Computed values

| compound | symmetry | system | functional | mean atomic volume [Å³/atom] | experiment |
|---|---|---|---|---|---|
| Fe2Co4InSi | R-3m | - | PET-OMat-S (machine-learned potential) | 12.2 | - |
| InSb-I | - | at 2 GPa | PBE | 34.9 | InSb (F-43m) at ambient pressure: volume 34.12 Å³/atom (diffraction) |